Computed values

## PbTaO4 (space group P2/c, #13)
r²SCAN+rVV10 results
volumetric mass density: 9.32 g/cm³
formation energy with respect to competing phases: 36 meV atom⁻¹
energy of cohesion: 6.14 eV per atom

## Mn2F5 (space group C2221)
r²SCAN+U results
calculated min. direct gap: 1.23 eV

## scheelite LuLF
r²SCAN+U results
net magnetic moment μ: 0.00 Bohr magnetons per atom

## LiCuSc2Se4 (space group R3m, #160)
r²SCAN results
ΔH_f: -1.55 eV per atom

## diantimony trioxide (space group Fd-3m, #227)
a fit to the RPA's screening (on r²SCAN's bands) results
screening wavenumber: 1.27 Å⁻¹

## KBiTi2O6 (space group I4mm)
r²SCAN+rVV10, at 0 K, by one route results
P_s: 108.8 μC/cm²

## Co2FeAl (space group Fm-3m, #225)
PBE results
largest atom-resolved magnetic moment: 2.76 Bohr magnetons
magnetization: 1.26 T
modulus of the electron spin polarization P(E_F): 83 %
energy gain of the FM state over the most stable alternative spin configuration: 146 meV per magnetic atom
measured: saturation magnetisation 1.23 T (bulk); CoFe0.5Al0.5 (Pm-3m): ordered moment 2.68 μB (film, 10 nm, for Fe, 300 K, XMCD sum rules)

## ScMoO4(IO3) (space group P-1, #2)
r²SCAN+D4 results
net magnetic moment μ: 0.00 Bohr magnetons per atom

## iron monoboride (space group Cmcm, #63)
LDA results
calculated E_g: 0.00 eV
measured: FeB (Pnma): band gap 0 eV (a metal, no gap)

## Na2RuNbO6 (space group C2/m, #12)
r²SCAN results
largest atom-resolved magnetic moment: 1.42 Bohr magnetons
magnetization: 0.00 T
modulus of the electron spin polarization P(E_F): 0.0 %
energy gain of the FM state over the most stable alternative spin configuration: -143.6 meV per magnetic atom

## beta-gallium(II) selenide (space group P6_3/mmc, #194)
PBE results
volumetric mass density: 4.30 g/cm³
formation energy with respect to competing phases: -92 meV atom⁻¹
energy of cohesion: 3.22 eV per atom
measured: density 5.03 g/cm³ (hexagonal)

## Hg2GeTe4 (space group I-4, #82)
r²SCAN+rVV10 results
cell volume per atom: 32.6 Å³ per atom

## RbInSe2 (space group I-42d)
HSE06 results
calculated min. direct gap: 2.18 eV

## MgRuH8 (space group I-4, #82)
r²SCAN+rVV10 results
net magnetic moment μ: 0.00 Bohr magnetons per atom

## Ni2TiTcO6 (space group R-3, #148)
r²SCAN+rVV10 results
volumetric mass density: 5.93 g/cm³
formation energy with respect to competing phases: 9 meV atom⁻¹
energy of cohesion: 5.86 eV per atom

## La2CoIrO6 (space group P21/c)
r²SCAN+U results
volumetric mass density: 8.25 g/cm³
formation energy with respect to competing phases: -10 meV atom⁻¹

## ZrTi3Sb4 (space group P-3m1, #164)
r²SCAN results
net magnetic moment μ: 0.00 Bohr magnetons per atom

## LiCuAuSi (space group F-43m, #216)
r²SCAN results
ΔH_f: -0.23 eV per atom

## β-tin germanium (space group I4_1/amd, #141)
r²SCAN results
net magnetic moment μ: 0.00 Bohr magnetons per atom

## Na2ZrCl6 (space group P321)
r²SCAN results
cell volume per atom: 26.6 Å³ per atom

## LiCo2H2 (space group P-3m1, #164)
r²SCAN results
remark: the magnetic order is undecided
net magnetic moment μ: 0.70 Bohr magnetons per atom

## Li12C2O5 (space group Pmmm)
r²SCAN results
volumetric mass density: 1.86 g/cm³
formation energy with respect to competing phases: 93 meV atom⁻¹
energy of cohesion: 4.04 eV per atom

## aluminium phosphide (space group Cmc2_1, #36)
HSEsol results
calculated min. direct gap: 2.68 eV
volumetric mass density: 2.31 g/cm³
measured: AlP (F-43m): density 2.38 g/cm³ (298 K); AlP (zincblende, F-43m): smallest direct gap 3.62 eV (298 K)

## YScSe3 (space group Pnma)
r²SCAN+rVV10 results
calculated E_g: 1.62 eV

## Sc3Co2Sn (space group P-4m2, #115)
r²SCAN results
volumetric mass density: 5.34 g/cm³
formation energy with respect to competing phases: 393 meV atom⁻¹
energy of cohesion: 4.23 eV per atom
total DOS at the Fermi energy: 0.95 per eV per atom

## La2UC2 (space group P-3m1)
r²SCAN+rVV10 results
ΔH_f: -0.23 eV per atom

## YMn3Al4O12 (space group Im-3)
r²SCAN results
net magnetic moment μ: 0.00 Bohr magnetons per atom

## Li2HfI6 (space group P312)
r²SCAN+rVV10 results
net magnetic moment μ: 0.00 Bohr magnetons per atom

## FeF3 (space group Cmcm)
r²SCAN+U results
cell volume per atom: 13.6 Å³ per atom
measured: FeF3 (R-3c): volume 12.98 Å³/atom (diffraction)

## Lu2In2Hf3O12 (space group P1, #1)
PBE results
ΔH_f: -2.95 eV per atom

## copper(II) chloroaluminate (space group P2_1/c, #14)
r²SCAN+rVV10 results
volumetric mass density: 2.39 g/cm³
formation energy with respect to competing phases: 33 meV atom⁻¹
energy of cohesion: 3.55 eV per atom

## CsYMgTe3 (space group Cmcm)
r²SCAN+rVV10 results
volumetric mass density: 4.69 g/cm³
formation energy with respect to competing phases: -10 meV atom⁻¹
energy of cohesion: 3.88 eV per atom